{"compound": "Zr2SiAsTe2", "space_group": "P-4m2", "system": "+0.75% biaxial strain parallel to (001)", "method": "rVV10", "lowest zone-center optical phonon frequency (negative if imaginary) [cm-1]": 63.32}
{"compound": "ScAuS2", "space_group": "R-3m", "method": "PET-MAD-S 1.6 (machine-learned potential)", "bulk modulus K [GPa]": 68}
{"compound": "NaScH4", "space_group": "Cmcm", "method": "DFT-PBEsol", "average volume per atom [Å^3/atom]": 11}
{"compound": "V2CuGa", "space_group": "Pmmm", "method": "PET-MAD-S 1.6 (machine-learned potential)", "GH [GPa]": 60.10, "modulus of elasticity (Hill average) [GPa]": 161.4, "Poisson's ratio (Hill)": 0.343, "longitudinal wave speed cL in a polycrystal [km/s]": 5.772, "isotropic aggregate VS [km/s]": 2.825, "Debye temperature from elastic constants [K]": 402.1}
{"compound": "hexagonal WN", "space_group": "P-6m2", "system": "-1% biaxial strain parallel to (10-10)", "method": "DFT-r2SCAN", "average volume per atom [Å^3/atom]": 10, "measured": "unstrained WN (P-6m2): volume 10.23 Å³/atom (diffraction)"}
{"compound": "Ta2Sn", "space_group": "P63/mmc", "method": "RPA@r²SCAN", "remark": "doubtful: it includes the strain energy of another functional's geometry", "ΔEf [eV atom⁻¹]": 0.1}
{"compound": "AgGa3As2Se2", "space_group": "P-4m2", "method": "DFT-r2SCAN", "remark": "without LO-TO splitting", "maximum zone-center phonon frequency (no LO-TO splitting) [cm-1]": 278}
{"compound": "Sr2CaAl", "space_group": "P4mm", "method": "SevenNet-0 (machine-learned potential)", "remark": "doubtful: it relaxed to a cell whose proportions differ from the given one's by over 8%", "average volume per atom [Å^3/atom]": 40}
{"compound": "Sc2CuPd", "space_group": "Fm-3m", "method": "DFT (LDA)", "average volume per atom [Å^3/atom]": 16}
{"compound": "Al2PAs", "space_group": "P3m1", "system": "+1.2% biaxial strain parallel to (0001)", "method": "r²SCANh", "average volume per atom [Å^3/atom]": 22}
{"compound": "In7AsSb6", "space_group": "R3m", "method": "DFT-r2SCAN", "remark": "metallic, and in good metals electrons carry most of the heat; the lattice part leaves out scattering by electrons, so may be too high", "lowest zone-center optical phonon frequency (negative if imaginary) [cm-1]": 21.11, "mean phonon thermal conductivity κph at a temperature of 300 K [W/m-K]": 10.69, "lattice thermal conductivity perpendicular to the c axis at room temperature [W/m-K]": 11.04, "c-axis lattice thermal conductivity at room temperature [W/m-K]": 9.993, "lattice thermal conductivity (κxx + κyy + κzz)/3 at room temperature with one isotope per element [W/m-K]": 10.74}
{"compound": "K3NbO4", "space_group": "Imm2", "system": "lattice fixed to that of Tl3NbO4", "method": "DFT-r2SCAN", "lowest zone-center optical phonon frequency (negative if imaginary) [cm-1]": -107.3, "mean clamped-ion dielectric constant": 2.492, "mean long-wavelength refractive index": 1.579}
{"compound": "Cs2ZrF6", "space_group": "P-3m1", "method": "DD-r²SCANH", "calculated min. direct gap [eV]": 12.34}
{"compound": "W2B3", "space_group": "Imm2", "method": "AM05", "average volume per atom [Å^3/atom]": 10}
{"compound": "bcc K", "system": "+1% biaxial strain parallel to (001)", "method": "DFT-HSE06", "density of electronic states g(E) within roughly 0.2 eV on either side of the Fermi level [states/eV per atom]": 0.656, "average Fermi velocity [10⁵ m/s]": 9.628}
{"compound": "FrNa2I2Br", "space_group": "Cm", "method": "r²SCAN0", "calculated bandgap energy [eV]": 5.1}
{"compound": "Al4P3As", "space_group": "I-42m", "method": "DFT (LDA)", "me* [m₀]": 0.30}
{"compound": "CrFe4Co", "space_group": "F-43m", "system": "lattice fixed to that of CrFe4Pd", "method": "DFT (LDA)", "density of electronic states g(E) within roughly 0.2 eV on either side of the Fermi level [states/eV per atom]": 1.977, "near-EF spin polarization [%]": 22.26, "maximum site-projected spin moment [μ_B]": 2.667}
{"compound": "chalcopyrite AgTlSe2", "space_group": "I-42d", "method": "HISS", "calculated min. direct gap [eV]": 0.300}
{"compound": "LiCuSe", "space_group": "F-43m", "method": "mBJ", "me* [m₀]": 0.22}
{"compound": "Ba2ZnF6", "space_group": "P-3m1", "system": "uniaxial [0001] strain of -0.75%", "method": "SevenNet-0 (machine-learned potential)", "average volume per atom [Å^3/atom]": 15}
{"compound": "Hf2ZrTiO8", "space_group": "Cmm2", "system": "+2.4% biaxial strain in the (001) plane, other dimensions held", "method": "CHGNet 0.3.0 (machine-learned potential)", "ΔE vs. the undeformed cell [meV per atom]": 19.28, "average in-plane stress (tensile positive) [GPa]": 9.922}
{"compound": "TiHfZn4", "space_group": "F-43m", "system": "on the lattice of TiNbZn4", "method": "PBEsol+DMFT", "maximum dynamically screened moment of a d shell in the paramagnetic state [μ_B]": 0.990, "largest instantaneous d-shell magnetic moment [μ_B]": 1.915, "quasi-particle mass in units of the bare band mass": 1.584}
{"compound": "Mn3N", "space_group": "P6_322", "method": "DFT-HSE06", "remark": "not the ground state; doubtful", "average volume per atom [Å^3/atom]": 14}
{"compound": "NaInTe2", "space_group": "P-3m1", "method": "PET-OMat-S (machine-learned potential)", "lowest zone-center optical phonon frequency (negative if imaginary) [cm-1]": 66.76, "mean phonon thermal conductivity κph at a temperature of 300 K [W/m-K]": 0.767, "lattice thermal conductivity perpendicular to the c axis at room temperature [W/m-K]": 0.877, "c-axis lattice thermal conductivity at room temperature [W/m-K]": 0.547, "lattice thermal conductivity (κxx + κyy + κzz)/3 at room temperature with one isotope per element [W/m-K]": 0.768}
{"compound": "MgCd2HgS4", "space_group": "P3m1", "method": "HISS+SOC", "average volume per atom [Å^3/atom]": 24}
{"compound": "Sb3P", "space_group": "P-1", "method": "HSE06+D3(BJ)", "average volume per atom [Å^3/atom]": 26}
{"compound": "MgSc2GeO6", "space_group": "R3", "system": "lattice fixed to that of MgSc2SnO6", "method": "evGW0@r²SCAN", "calculated min. direct gap [eV]": 6.314}
{"compound": "KAcPH", "space_group": "P4/nmm", "method": "DFT-r2SCAN", "ΔEf [eV atom⁻¹]": -0.8}
{"compound": "CsK3Ag2As2", "space_group": "Pm", "method": "DFT-r2SCAN", "me* [m₀]": 0.32}
{"compound": "In3Ga3P4Sb2", "space_group": "P3m1", "system": "lattice fixed to that of In3Ga3As4Sb2", "method": "DFT-HSE06", "calculated bandgap energy [eV]": 0.0}
{"compound": "Ta2NbCN2", "space_group": "Ama2", "method": "HISS+SOC", "density of electronic states g(E) within roughly 0.4 eV on either side of the Fermi level [states/eV per atom]": 0.168}